First-principles data

Crystal  Symmetry  System  observed  Method  Remark  Result
HfIr  Cmcm, No. 63  -  -  Meep, on r2SCAN  -  contrast for dense lines and spaces on the mask 93.1 %; mask-induced best-focus difference between two pitches 6.5 nm
InGa3S4  P63/mmc  (0001) surface  -  r2SCAN+rVV10  -  ionisation energy 6.21 eV
AgGaTe2  I-42d  -  band gap 1.36 eV  HSE06  -  calculated energy band gap 1.19 eV
ScTa3S6  R32, No. 155  -  -  HSE06  -  V/N 18.8 Å^3/atom
Tl2V3O7  P31c, No. 159  temperature: 300  -  r2SCAN+U  without scattering by spins  largest eigenvalue of κ_lat (r2SCAN+U, phonon BTE, T = 300 K) 1.25 W/(m K); κ_l,avg (300 K, isotopically pure, BTE, r²SCAN+U) 0.65 W/(m K); r2SCAN+U phonon thermal conductivity in the a direction at 300 K from Boltzmann transport theory 0.35 W/(m K); r2SCAN+U phonon thermal conductivity in the b direction at 300 K from the Boltzmann transport equation 0.35 W/(m K); c-axis lattice thermal conductivity at 300 K from the Boltzmann transport equation with r2SCAN+U 1.25 W/(m K)
PbGa2O5  Cmcm, No. 63  -  -  HSE06  -  formation energy -1.42 eV atom⁻¹
Os8Al4Ge3Si6  C2/c  -  -  r2SCAN  -  D_calc 11.11 g/cc
Rb2FeTiO4  I-4  -  -  r2SCAN+U  -  formation energy -2.32 eV atom⁻¹